{"compound": "GeS", "space_group": "No. 160", "observed": "GeS (Pnma): volume = 20.54 Å³/atom (diffraction)", "method": "DFT (PBE)", "mean atomic volume [Å3/atom]": 21}
{"compound": "HfGeO4", "space_group": "I41/a", "observed": "volume = 10.34 Å³/atom (diffraction)", "method": "DFT (PBE)", "mean atomic volume [Å3/atom]": 10}
{"compound": "HfTi₃Si₃Ge", "space_group": "No. 6", "method": "DFT (PBEsol)", "mean atomic volume [Å3/atom]": 15}
{"compound": "rutile HfO₂", "space_group": "No. 136", "observed": "HfO2 (P21/c): volume = 11.53 Å³/atom (diffraction)", "method": "DFT (LDA)", "mean atomic volume [Å3/atom]": 12}
{"compound": "PtCuGa₆", "space_group": "No. 187", "method": "PET-OMat-S (machine-learned potential)", "mean atomic volume [Å3/atom]": 18}
{"compound": "GaAl₅P₃As₃", "space_group": "No. 156", "system": "at 2 GPa", "method": "DFT (r2SCAN)", "mean atomic volume [Å3/atom]": 21}
{"compound": "CoNi3Si4", "space_group": "Pm", "method": "DFT (PBEsol)", "mean atomic volume [Å3/atom]": 12}
{"compound": "antifluorite Mg₂Sn", "space_group": "No. 225", "observed": "volume = 25.73 Å³/atom (diffraction)", "method": "r²SCAN+rVV10", "mean atomic volume [Å3/atom]": 26}
{"compound": "Pb₂SnSe₃", "space_group": "No. 164", "method": "DFT (PBEsol)", "mean atomic volume [Å3/atom]": 28}
{"compound": "Ge-III", "observed": "volume = 20.45 Å³/atom (diffraction)", "method": "DFT (r2SCAN)", "mean atomic volume [Å3/atom]": 21}
{"compound": "Bi", "space_group": "Im-3m", "observed": "Bi (R-3m): volume = 35.38 Å³/atom (diffraction)", "method": "PET-OMAD-S (machine-learned potential)", "mean atomic volume [Å3/atom]": 30}
{"compound": "CoPd", "space_group": "No. 166", "system": "at 6 GPa", "method": "SevenNet-0 (machine-learned potential)", "mean atomic volume [Å3/atom]": 13}
{"compound": "Cs4LiFeBr8", "space_group": "P4/mmm", "method": "PET-OMat-S (machine-learned potential)", "mean atomic volume [Å3/atom]": 47}
{"compound": "CuC₅N₃H₄S", "space_group": "No. 4", "system": "at 2 GPa", "observed": "CuC5N3H4S (P21) at ambient pressure: volume = 12.08 Å³/atom (293 K, diffraction)", "method": "PBE+D3(BJ)", "mean atomic volume [Å3/atom]": 10}
{"compound": "La₂MoN₂O₂", "space_group": "No. 187", "system": "at 2.5 GPa", "method": "DFT (PBE)", "mean atomic volume [Å3/atom]": 15}
{"compound": "LuAlN₂", "space_group": "No. 123", "method": "MACE-MPA-0 (machine-learned potential)", "mean atomic volume [Å3/atom]": 11}